inverse perovskite rubidium auride oxide was studied in PBE0@PBE, where its calculated direct band gap equals 2.206 eV.

Within LDA, NiAs-type CuSn (+1% uniaxial strain along [0001]) (remark: doubtful) is found to have a uniaxial stress (tension positive) of 1.185 GPa.

Zn₃MgSe₄ [I4̄2m, no. 121] was studied in GGA-PBE, where its hole effective mass (harmonic mean over directions) equals 0.271 mₑ.

Within PET-OMAD-S+D3(BJ) (machine-learned potential), beta-cristobalite SiO2 [I-42d] is found to have an isotropic average of the lattice thermal conductivity tensor at 300 K of 15.33 W/(m K), a phonon thermal conductivity κ_ph in the plane normal to c at 300 K of 16.12 W/(m K), a c-axis lattice thermal conductivity at 300 K of 13.73 W/(m K) and an average κ_L at 300 K (isotopically pure) of 15.36 W/(m K). Experimentally, SiO2 (P3121) has a thermal conductivity of 6.4 W/(m K) (in the basal plane, 295 K, beam-offset square-pulsed source thermoreflectance). Experimentally, SiO2 (amorphous, fused quartz glass) has a thermal conductivity of 1.4 W/(m K). Experimentally, SiO2 (quartz, P3121) has a thermal conductivity of 13 W/(m K) (single crystal, along c, approximate value).

rutile tungsten(IV) oxide [P4₂/mnm, no. 136] was studied in GGA-PBEsol, where its cell length a equals 4.968 Å, its unit cell dimension c equals 2.675 Å, its density ρ equals 10.86 g/cm3, its ⟨d_NN⟩ equals 1.969 Å and its mean separation ⟨d⟩ between tungsten and its 6 closest neighbors equals 2.018 Å. In the lab, WO2 (P21/c) shows a density of 10.8 g/cm³.

TiSi₂C₃ [I4̄m2, no. 119] (+1% biaxial strain in the (001) plane, other dimensions held) was studied in GGA-PBEsol, where its ⟨d_NN⟩ equals 1.927 Å, its shortest C–neighbor distance in the first coordination shell equals 1.903 Å and its longest C–neighbour distance in the first coordination sphere equals 2.024 Å.

InB₃N₄ [P4̄3m, no. 215] was studied in r²SCAN, where its hole effective mass (harmonic mean over directions) equals 0.908 mₑ, its isotropic shear modulus μ (Hill approximation) equals 147.3 GPa, its polycrystalline Young's modulus (Hill) equals 375.9 GPa, its elastic stiffness c11 equals 466.7 GPa and its elastic stiffness c12 equals 186.1 GPa.

B₂NP [Cm, no. 8] (+1.5% uniaxial strain along [010]) was studied in PBE+D3(BJ), where its isotropic shear modulus μ (Hill approximation) equals 114.7 GPa, its polycrystalline Young's modulus (Hill) equals 284.9 GPa, its elastic strain energy equals 3.467 meV/atom, its uniaxial stress (tension positive) equals 7.936 GPa and its polycrystalline Poisson's ratio ν (Hill average) equals 0.242.

MoVN [I4₁md, no. 109] was studied in optB88-vdW, where its density of electronic states g(E) within roughly 0.2 eV on either side of the Fermi level equals 0.490 states/eV per atom.

TaHfCN [P4/mmm, no. 123] was studied in LDA, where its density of electronic states g(E) within roughly 0.2 eV on either side of the Fermi level equals 0.307 states/eV per atom and its average v_F equals 9.197 10⁵ m/s.

Co₂RuTa [P4/mmm, no. 123] was studied in r²SCAN, where its formation energy from the elements equals -0.10 eV per atom.

GeSi₃ [P3m1, no. 156] (-1.6% biaxial strain in the (0001) plane) was studied in GGA-PBEsol, where its elastic strain energy equals 7.357 meV/atom and its half-trace of the in-plane stress tensor (compression negative) equals -3.621 GPa.